Computed values

## ordered ZnSe₀.₅Te₀.₅ (P3m1)
PBEsol results
Debye temperature (elastic): 241.2 K

## ordered PbZr₀.₅Hf₀.₅O₃ (P4/mmm), at 6 GPa
PBE results
unit-cell edge length a: 5.830 Å
c-axis length: 4.122 Å
D_calc: 9.246 g/cm^3
nearest-neighbor distance averaged over all atoms: 2.228 Å
smallest first-neighbour distance of hafnium: 2.053 Å
maximum distance from Hf to its first-shell neighbors: 2.061 Å

## lanthanum copper oxysulfide (P4/nmm), -1.5% uniaxial strain along [110]
HSEsol results
calculated Eg: 2.80 eV
expt.: unstrained LaCuOS (P4/nmm): band gap = 3.1 eV

## thallium monotelluride (I4/mcm)
PBE results
volume: 34.2 Å^3/atom
expt.: volume = 32.37 Å³/atom (diffraction)

## GeZnO2 (P4mm)
rVV10 results
remark: doubtful
conduction-band effective mass: 0.98 m₀

## Co₂PdPtCu₄ (P4mm), at 5 GPa
PBE results
volume: 12.4 Å^3/atom

## HfTiS4, sheet, +1% biaxial strain in its plane
PBEsol results
ionization potential: 6.19 eV

## calcium stannate (Amm2)
LDA results
volume: 12.9 Å^3/atom
expt.: CaSnO3 (Pm-3m): volume = 10.97 Å³/atom (diffraction)

## Pt5Pd3Si8 (Pm), at 4.5 GPa
PBEsol results
unit-cell edge length a: 5.517 Å
length of lattice vector b: 3.533 Å
c-axis length: 11.85 Å
D_calc: 10.92 g/cm^3
nearest-neighbor distance averaged over all atoms: 2.416 Å
smallest first-neighbour distance of palladium: 2.411 Å

## cubic CsSnBr3 (Pm-3m)
LDA results
remark: doubtful: the gap is so narrow that the bands may be inverted
conduction-band effective mass: 0.06 m₀

## AlGaO3 (R3c)
PBE0@PBE results
calculated Eg: 6.05 eV
expt.: AlGaO3 (alloy, R-3c): band gap = 6.45 eV (film, XPS energy-loss onset)

## griceite (lithium fluoride), at 20 GPa
LDA results
remark: doubtful
directional harmonic mean hole mass ⟨1/mh*⟩⁻¹: 2.132 m₀

## Ba₂BiTaO₆ (R-3)
LDA results
remark: doubtful: it includes the strain energy of another functional's geometry
formation energy from the elements: -2.88 eV per atom

## Mg₃Ti₂O₇ (Cmc2₁), +2.4% biaxial strain in the (001) plane
PBEsol results
volume: 10.4 Å^3/atom

## AlBN2 (P3m1), -4.5% biaxial strain in the (0001) plane, other dimensions held
GW (G₀W₀@PBEsol) results
calculated Eg: 4.99 eV

## MoSSe (P-6m2), -0.8% biaxial strain in the (0001) plane
PBE+D3(BJ) results
strain along the (0001) plane normal: 0.301 %